Computed values

compound	symmetry	theory	result	observed
Li2Ga7	R3m	HSE06	calculated minimum direct band gap 0.87 eV; calculated band gap in the presence of spin-orbit coupling 0.18 eV	-
Mg3HgTe4	I-42m	HSE06	calculated minimum direct band gap 2.24 eV; calculated band gap in the presence of spin-orbit coupling 1.96 eV	-
baddeleyite-type hafnium(IV) oxide	-	HSE06	calculated minimum direct band gap 5.76 eV; calculated band gap in the presence of spin-orbit coupling 5.68 eV	smallest direct gap = 5.61 eV (monoclinic, powder, 300 K, diffuse reflectance), band gap = 5.8 eV (monoclinic)
Ca2MnO4 (dicalcium manganate)	I4/mmm	r2SCAN	calculated minimum direct band gap 1.38 eV	-
Cu2CdGeTe3Se	Cm	HSE06	calculated minimum direct band gap 0.73 eV; calculated band gap in the presence of spin-orbit coupling 0.56 eV; volumetric mass density 5.85 g/cm^3; energy above the convex hull of competing phases 10 meV per atom	-
GaAlS3	Cc	HSE06	calculated minimum direct band gap 3.34 eV; calculated band gap in the presence of spin-orbit coupling 3.34 eV; volumetric mass density 2.88 g/cm^3; energy above the convex hull of competing phases 22 meV per atom	-
Sc2Ge2O7 (scandium digermanate)	P2_1/m	HSE06	calculated minimum direct band gap 5.47 eV	-
BeGeN2	Pna21	HSE06	calculated minimum direct band gap 5.10 eV; calculated band gap in the presence of spin-orbit coupling 5.09 eV; volumetric mass density 4.99 g/cm^3; energy above the convex hull of competing phases -150 meV per atom	BeGeN2 (Pmc21): band gap = 4.9 eV (powder, diffuse reflectance)
Li2Se2 (dilithium diselenide)	P6_3/mmc	HSE06	calculated minimum direct band gap 1.17 eV; calculated band gap in the presence of spin-orbit coupling 1.02 eV; volumetric mass density 3.68 g/cm^3; energy above the convex hull of competing phases 63 meV per atom	-
Zr2Se3S3	Pm	HSE06	calculated minimum direct band gap 1.35 eV	-
BaZnAs2O7	P2_1/c	HSE06	calculated minimum direct band gap 5.13 eV; calculated band gap in the presence of spin-orbit coupling 5.13 eV	-
BaSb2Se4	P2_1/c	HSE06	calculated minimum direct band gap 1.93 eV; calculated band gap in the presence of spin-orbit coupling 1.66 eV	-
O'3-sodium nickel dioxide	C2/m	r2SCAN+U+rVV10	calculated minimum direct band gap 1.01 eV	-
RbGd2CuTe4	Cmcm	HSE06	calculated minimum direct band gap 1.47 eV; calculated band gap in the presence of spin-orbit coupling 1.03 eV	-
Bi11SbF36	C2	r2SCAN0	calculated minimum direct band gap 7.48 eV; volumetric mass density 8.15 g/cm^3; energy above the convex hull of competing phases 13 meV per atom	-
Cd3BeTe4	I-42m	HSE06	calculated minimum direct band gap 2.07 eV; calculated band gap in the presence of spin-orbit coupling 1.77 eV	-